Simulation summary

Crystal  Space group  Case  Functional  Remark  Result  experiment
Cr3C2  Cmcm  (110) surface, 8.0 Å film  HSE  doubtful: it includes the strain energy of another functional's geometry  surface energy per unit area 3.05 J/m²  -
scandium digermanide  Cmcm, orthorhombic  (001) surface plane, 7.6 Å thick  HSE  -  calculated band gap 0.00 eV  bulk ScGe2 (Cmcm): band gap = 0 eV (a metal, no gap)
Fe4CoGa2  R-3m, rhombohedral  (0001) surface plane, 5.8 Å thick  GGA-PBEsol  -  mean nearest-neighbour distance 2.335 Å; distance between the top and bottom atomic planes of the slab 4.520 Å; minimum atomic pair distance r_min 2.260 Å  -
BaZnAlSi2  I-4m2, tetragonal  -  GGA-PBEsol  -  compression modulus 67 GPa  -
Ca2Pd2Au3  C2/m  (001) surface, 19.2 Å film  r²SCAN  -  work function 4.33 eV  -
Pt2CoPdNi12  Fmm2, orthorhombic  -  PET-OMat-S (machine-learned potential)  -  Hill shear modulus 71.20 GPa; Young's modulus (Voigt–Reuss–Hill average) 190.9 GPa; ω_max(Γ) of the simulation cell 267.2 cm-1; alloy formation enthalpy from the Pmm2 parent compounds PtCoNi6 and PtPdNi6 -2.907 meV/atom; Poisson's ratio from the Hill-averaged bulk and shear moduli 0.341; polycrystalline longitudinal sound velocity 5.156 km s⁻¹  -
copper selenophosphate  Pmn2_1, orthorhombic  point defect C_Se (site 2 of 3), 1-in-16 replacement  GGA-PBEsol  -  energy of substitution 2.41 eV  -
BaRh2In5  -  (010) film, thickness: approx. 8 Å, indexing: ordered cell, substitution: Zn for outermost In  GGA-PBEsol  -  work function 3.91 eV  -
Bi2Sb4S3Te6  Cm, monoclinic  -  HISS  -  calculated band gap 0.77 eV  -
CsCl2  I4/mmm, tetragonal  point defect H_i (q = 0), 30-atom supercell  GW (G0W0@r2SCAN)  -  calculated largest Eg near the Fermi energy 4.836 eV; calculated energy gap between occupied and unoccupied states 4.836 eV  -
IrNiCu4  P4/mmm, tetragonal  -  GGA-PBEsol  -  cell volume per atom 11.7 A^3/atom  -
Ag3Ga2AlSe6  I-4, tetragonal  -  HSE  -  calculated band gap 1.69 eV  -
ordered Cs0.5K0.5InPb  P4mm, tetragonal  point defect Cs_i (q = 0), 24-atom supercell  HSE  doubtful  electronic density of states near the Fermi level (within about 0.4 eV) 0.181 states/eV per atom  -
cubic monocalcium silicate perovskite  Pm-3m, cubic  point defect Hf_Ca, 1-in-8 replacement  r²SCAN  doubtful: the cell's symmetry or starting geometry may have kept it from a lower structure  energy of substitution 6.48 eV  -
FeCoSi  Pnma, orthorhombic  -  r²SCAN  -  ΔHf -0.27 eV/atom  -
Cs3H2F  Immm, orthorhombic  -  GGA-PBEsol  -  isotropic aggregate VS 1.459 km s⁻¹; ΘD (elastic) 157.1 K  -